* Si1 Sn1 (P6$_3$mc, hexagonal), +0.75% biaxial strain in the (0001) plane: PET-OMAD-S (machine-learned potential) total energy per atom referenced to zero strain 1.101 meV atom⁻¹, average in-plane stress (tensile positive) 0.878 GPa
* Ca1 Mg2 Sb2 (C2/m, monoclinic): PET-OMAD-S (machine-learned potential) G$_H$ 26.56 GPa, VRH-averaged elastic modulus E 65.18 GPa, ν (Hill average) 0.227, longitudinal sound velocity v$_l$ (polycrystalline) 4.345 km s⁻¹, transverse acoustic velocity v$_T$ in polycrystalline form 2.582 km s⁻¹, Debye temperature Θ$_D$ from the average sound velocity 281.3 K [experimental value: Ca1 Mg2 Sb2 (P-3m1): longitudinal speed of sound 4.33 km/s (polycrystal), transverse speed of sound 2.716 km/s (polycrystal)]
* Sn3PbSe4 (Pm-3m): r2SCAN+rVV10 volume per atom 27.2 A^3/atom
* Al3 P2 Sb1 (P3m1, trigonal): PBEsol density ρ 3.164 g/cm³, mean nearest-neighbour distance 2.414 Å, length of lattice vector a 4.022 Å, lattice parameter c 9.917 Å, mean distance d$_{avg}$ of the 4 nearest atoms from the Sb site 2.590 Å